Calculated properties

Within vdW-DF-cx, YNi2Si2 (I4/mmm) is found to have a density of electronic states g(E) within roughly 0.2 eV on either side of the Fermi level of 0.610 states/eV per atom.
InGa2AlO6 (Cm) was studied in SevenNet-l3i5 (machine-learned potential), where its volume equals 11.5 A^3/atom.
Within HSE06 hybrid DFT, CdMnTe2 (Cm) (uniaxial strain ∥ [100]: +3%, transverse dimensions constant) is found to have a largest atomic spin magnetic moment of 4.447 μB.
In experiments on NaNbSe2 (P63/mmc), a = 3.476, c = 15.366 Å (diffraction). Within DFT (PBEsol), NaNbSe2 (P6_3/mmc) is found to have a lattice parameter a of 3.517 Å, a c lattice constant of 14.88 Å, a density of 5.705 g cm⁻³, an average distance from each atom to its closest neighbor of 2.683 Å, a shortest bond length from Nb to its first coordination sphere of 2.606 Å and a longest center-to-vertex distance in the Nb coordination polyhedron of 2.606 Å.
Cd2SnGeO6 (R3) (+1.6% biaxial strain parallel to (0001)) was studied in DFT (PBE), where its strain perpendicular to the (0001) plane equals -1.397 %.
Within DFT (PBE), corundum-type In2O3 (R-3c) (-1% biaxial strain in the (10-10) plane) is found to have an elastic strain energy of 2.031 meV/atom and a mean biaxial stress (tension positive) of -2.236 GPa.
Within LAK, CePtGa3 (I-4m2) is found to have a computed band-gap energy of 0.00 eV.
GaBP2 (R3m) was studied in DFT (PBEsol), where its formation energy per atom equals -0.17 eV/atom.